Simulation summary

1. BaIrO3 (space group P63/mmc): DFT-HSE06 theoretical band gap 0.00 eV; vs measured: BaIrO3 (9R, C2/m): optical gap = 0.15 eV (single crystal, approximate, gap opening below the 180 K magnetic transition)
2. B3 titanium mononitride: DFT-r2SCAN theoretical band gap 0.00 eV; vs measured: TiN (phase not stated): band gap = 0 eV (metallic, no gap)
3. Li4CrFe3O8 (space group P2/m): DFT-PBEsol theoretical band gap 0.00 eV
4. Sr2SnH8 (space group C2/m): GW (G₀W₀@r2SCAN) theoretical band gap 4.19 eV
5. Na2SrO2 (space group P-3m1): M11 theoretical band gap 9.37 eV
6. C4H12Sn (space group Pnma): HSE06+D3(BJ) theoretical band gap 6.18 eV
7. A15 iron (space group Pm-3n): OFR2 theoretical band gap 0.00 eV; vs measured: Fe (Im-3m): band gap = 0 eV (a metal, no gap)
8. PtMo2Se2Te4 (space group P-6m2), +1% biaxial strain in the (0001) plane: DFT-r2SCAN theoretical band gap 0.00 eV
9. BaCaCu8P4 (space group C2/m), +1.5% biaxial strain in the (100) plane, other dimensions held: DFT-PBEsol theoretical band gap 0.00 eV
10. Ti2Te (space group P6_3/mmc): HSE03 theoretical band gap 0.00 eV
11. KBe2BO3F2 (space group R32), started as C2: rSCAN theoretical band gap 6.95 eV; vs measured: optical gap = 8.43 eV (UV absorption edge)
12. Y4CoNi3Ga8 (space group Cm): r2SCAN+rVV10 theoretical band gap 0.00 eV